HfWTi2O8 in Cm by r2SCAN → volume 12.8 Å³/atom
Pt4GeSi3 in Pm, +1% uniaxial strain along [010] by PET-MAD-S 1.6 (machine-learned potential) → volume 15.5 Å³/atom
cubic VC by optB88-vdW → volume 9.1 Å³/atom; vs observed: volume 9.14 Å³/atom (diffraction)
hexagonal MoS in P6_3/mmc, hexagonal by MACE-MPA-0 (machine-learned potential) → volume 14.5 Å³/atom